Simulation summary

Ti2TaCrC2 (P63/mmc) by PBEsol => theoretical density 8.007 g/cc, mean NN distance 2.221 Å, unit-cell parameter a 3.041 Å, c-axis lattice parameter 18.26 Å, average bond length from Cr to its 12 closest atoms 2.881 Å
ordered Zr$_{0.5}$Ti$_{0.5}$TaW (Pmna), 2 + 2 superlattice by PBEsol => theoretical density 13.66 g/cc, mean NN distance 2.732 Å, unit-cell parameter a 5.404 Å, unit-cell parameter b 10.42 Å, c-axis lattice parameter 7.507 Å, average bond length from Ti to its 6 closest atoms 2.646 Å
Li2TaNbN2Cl2 (P-6m2), 3 + 3 superlattice by PBEsol => theoretical density 6.067 g/cc, mean NN distance 2.228 Å, unit-cell parameter a 3.050 Å, c-axis lattice parameter 39.41 Å, average bond length from Nb to its 6 closest atoms 2.418 Å, average bond length from Ta to its 6 closest atoms 2.295 Å
ordered Ge$_{0.5}$Sn$_{0.5}$O$_{2}$ (P2$_{1}$/m) by PBEsol => theoretical density 5.804 g/cc, mean NN distance 1.928 Å, unit-cell parameter a 3.877 Å, unit-cell parameter b 3.868 Å, c-axis lattice parameter 9.744 Å, conventional unit-cell parameter β 90.37 degrees
ordered Ta$_{0.5}$Nb$_{0.5}$Re (C2/m) by r²SCAN => theoretical density 16.62 g/cc, mean NN distance 2.742 Å, unit-cell parameter a 5.552 Å, unit-cell parameter b 8.930 Å, c-axis lattice parameter 2.773 Å, conventional unit-cell parameter β 110.0 degrees
CuAu-ordered GaP$_{0.5}$As$_{0.5}$ (P$\bar{4}$m2) by PBEsol => theoretical density 4.775 g/cc, mean NN distance 2.388 Å, unit-cell parameter a 3.923 Å, c-axis lattice parameter 5.545 Å, average bond length from Ga to its 4 closest atoms 2.402 Å
Pb2Sn2S2TeSe (Pm), 1 + 1 superlattice by PBE => theoretical density 6.575 g/cc, mean NN distance 2.921 Å, unit-cell parameter a 7.514 Å, unit-cell parameter b 4.327 Å, c-axis lattice parameter 7.585 Å, conventional unit-cell parameter β 109.1 degrees
ordered MnAlSi$_{0.5}$Ge$_{0.5}$ (P4/nmm), 2 + 2 superlattice by PBEsol => theoretical density 5.222 g/cc, mean NN distance 2.465 Å, unit-cell parameter a 3.822 Å, c-axis lattice parameter 11.52 Å, average bond length from Ge to its 9 closest atoms 2.590 Å, average bond length from Si to its 9 closest atoms 2.549 Å
PdBrCl (P3m1), 3 + 3 superlattice by rev-vdW-DF2 => theoretical density 5.459 g/cc, mean NN distance 2.579 Å, unit-cell parameter a 3.760 Å, c-axis lattice parameter 16.53 Å, average bond length from Br to its 3 closest atoms 2.644 Å, average bond length from Cl to its 3 closest atoms 2.530 Å
ordered PbHf$_{0.5}$Zr$_{0.5}$O$_{3}$ (P4mm), 2 + 2 superlattice by PBEsol => theoretical density 9.114 g/cc, mean NN distance 2.134 Å, unit-cell parameter a 4.107 Å, c-axis lattice parameter 16.86 Å, average bond length from Hf to its 6 closest atoms 2.077 Å, average bond length from Zr to its 6 closest atoms 2.092 Å
ordered In$_{0.5}$Sc$_{0.5}$N (P3m1) by PBEsol => theoretical density 5.304 g/cc, mean NN distance 2.107 Å, unit-cell parameter a 3.529 Å, c-axis lattice parameter 5.450 Å, average bond length from Sc to its 4 closest atoms 2.099 Å
ZrSnSe$_{2}$S$_{2}$ (P2/m), 2 + 2 superlattice by r²SCAN+D3(BJ) => theoretical density 4.855 g/cc, mean NN distance 2.623 Å, unit-cell parameter a 6.545 Å, unit-cell parameter b 3.716 Å, c-axis lattice parameter 12.15 Å, conventional unit-cell parameter β 91.14 degrees
Pd$_{2}$Fe$_{2}$CoPtNi$_{2}$ (Pmmm), 2 + 2 superlattice by PBE => theoretical density 11.10 g/cc, mean NN distance 2.596 Å, unit-cell parameter a 3.648 Å, unit-cell parameter b 3.741 Å, c-axis lattice parameter 15.26 Å, average bond length from Pt to its 12 closest atoms 2.675 Å
LiBiTiSnO$_{6}$ (R3), 2 + 2 superlattice by r²SCAN => theoretical density 6.647 g/cc, mean NN distance 2.019 Å, unit-cell parameter a 5.471 Å, c-axis lattice parameter 27.67 Å, average bond length from Ti to its 3 closest atoms 1.894 Å, average bond length from Sn to its 3 closest atoms 2.017 Å
HfTaNb2C4 (P-6m2), 2 + 2 superlattice by PBE => theoretical density 9.070 g/cc, mean NN distance 2.161 Å, unit-cell parameter a 3.743 Å, c-axis lattice parameter 17.90 Å, average bond length from Ta to its 5 closest atoms 2.180 Å, average bond length from Hf to its 5 closest atoms 2.204 Å
ZrAlFe$_{4}$ (F$\bar{4}$3m), 1 + 1 superlattice by PBEsol => theoretical density 7.400 g/cc, mean NN distance 2.510 Å, unit-cell parameter a 6.743 Å, average bond length from Zr to its 16 closest atoms 2.828 Å, average bond length from Al to its 16 closest atoms 2.825 Å
ordered Ga$_{0.5}$Al$_{0.5}$As$_{0.5}$P$_{0.5}$ (Pc), 2 + 2 superlattice by PBEsol => theoretical density 3.917 g/cc, mean NN distance 2.383 Å, unit-cell parameter a 6.451 Å, unit-cell parameter b 7.850 Å, c-axis lattice parameter 6.784 Å, conventional unit-cell parameter β 90.00 degrees
ZrWSSe$_{3}$ (P$\bar{3}$m1), 2 + 2 superlattice by rVV10 => theoretical density 6.585 g/cc, mean NN distance 2.609 Å, unit-cell parameter a 3.507 Å, c-axis lattice parameter 25.76 Å, average bond length from Zr to its 6 closest atoms 2.636 Å, average bond length from W to its 6 closest atoms 2.607 Å
AlAg (P4/nmm), 2 + 2 superlattice by PBE => theoretical density 6.584 g/cc, mean NN distance 2.840 Å, unit-cell parameter a 2.871 Å, c-axis lattice parameter 8.250 Å, average bond length from Al to its 12 closest atoms 2.862 Å, average bond length from Ag to its 12 closest atoms 2.912 Å
CuIr (P4/nmm), 2 + 2 superlattice by PBE => theoretical density 15.86 g/cc, mean NN distance 2.599 Å, unit-cell parameter a 2.734 Å, c-axis lattice parameter 7.163 Å, average bond length from Ir to its 12 closest atoms 2.689 Å, average bond length from Cu to its 12 closest atoms 2.648 Å
ordered CsSnI$_{0.5}$Br$_{2}$Cl$_{0.5}$ (P4/mmm), 2 + 2 superlattice by r²SCAN => theoretical density 4.030 g/cc, mean NN distance 3.111 Å, unit-cell parameter a 5.851 Å, c-axis lattice parameter 23.71 Å, average bond length from I to its 2 closest atoms 3.190 Å, average bond length from Cl to its 2 closest atoms 2.738 Å
ordered In$_{0.5}$Ga$_{0.5}$P (P$\bar{4}$m2) by PBEsol => theoretical density 4.516 g/cc, mean NN distance 2.439 Å, unit-cell parameter a 3.993 Å, c-axis lattice parameter 17.05 Å, average bond length from P to its 4 closest atoms 2.452 Å
ordered Mg$_{0.25}$Cd$_{0.75}$Se (P$\bar{4}$3m) by PBE => theoretical density 4.841 g/cc, mean NN distance 2.632 Å, unit-cell parameter a 6.148 Å, average bond length from Se to its 4 closest atoms 2.663 Å
MgHg$_{2}$Se$_{3}$ (C2) by PBEsol => theoretical density 7.532 g/cc, mean NN distance 2.547 Å, unit-cell parameter a 7.170 Å, unit-cell parameter b 4.163 Å, c-axis lattice parameter 9.849 Å, conventional unit-cell parameter β 96.61 degrees
NiCuIn (P3m1) by PBEsol => theoretical density 8.958 g/cc, mean NN distance 2.511 Å, unit-cell parameter a 2.910 Å, c-axis lattice parameter 5.991 Å, average bond length from In to its 12 closest atoms 2.801 Å
ordered Cd$_{0.25}$Hg$_{0.25}$Zn$_{0.5}$S (P3m1), 1 + 1 superlattice by PBEsol => theoretical density 5.391 g/cc, mean NN distance 2.375 Å, unit-cell parameter a 3.940 Å, c-axis lattice parameter 13.10 Å, average bond length from Cd to its 4 closest atoms 2.488 Å, average bond length from Hg to its 4 closest atoms 2.516 Å
ScGaInN3 (Pc), 2 + 2 superlattice by PBEsol => theoretical density 5.511 g/cc, mean NN distance 2.014 Å, unit-cell parameter a 8.222 Å, unit-cell parameter b 6.818 Å, c-axis lattice parameter 5.837 Å, conventional unit-cell parameter β 90.33 degrees
TiZrN2 (P-6m2) by PBEsol => theoretical density 6.562 g/cc, mean NN distance 2.176 Å, unit-cell parameter a 3.048 Å, c-axis lattice parameter 5.255 Å, average bond length from Ti to its 6 closest atoms 2.156 Å
α-beryllium dichloride (Ibam) by PBE+D3(BJ) => theoretical density 2.002 g/cc, mean NN distance 2.026 Å, unit-cell parameter a 5.202 Å, unit-cell parameter b 9.826 Å, c-axis lattice parameter 5.188 Å, average bond length from Cl to its 2 closest atoms 2.026 Å [experimental value: density 1.899 g/cm³ (α' (metastable, orthorhombic body-centred, SiS2 type)), a = 5.285, b = 9.807, c = 5.227 Å (diffraction, on the paper's own axes)]
ordered Ga$_{0.5}$Al$_{0.25}$In$_{0.25}$Sb (Pmm2), 2 + 2 superlattice by PBE => theoretical density 5.026 g/cc, mean NN distance 2.721 Å, unit-cell parameter a 4.471 Å, unit-cell parameter b 18.07 Å, c-axis lattice parameter 6.282 Å, average bond length from Al to its 4 closest atoms 2.710 Å
CuGaSeS (P$\bar{4}$), 2 + 2 superlattice by PBE => theoretical density 4.866 g/cc, mean NN distance 2.356 Å, unit-cell parameter a 5.516 Å, c-axis lattice parameter 10.96 Å, average bond length from Se to its 4 closest atoms 2.438 Å, average bond length from S to its 4 closest atoms 2.333 Å
TaNbCN (Pmm2), 2 + 2 superlattice by r²SCAN => theoretical density 11.14 g/cc, mean NN distance 2.217 Å, unit-cell parameter a 3.000 Å, unit-cell parameter b 11.47 Å, c-axis lattice parameter 5.197 Å, average bond length from N to its 6 closest atoms 2.255 Å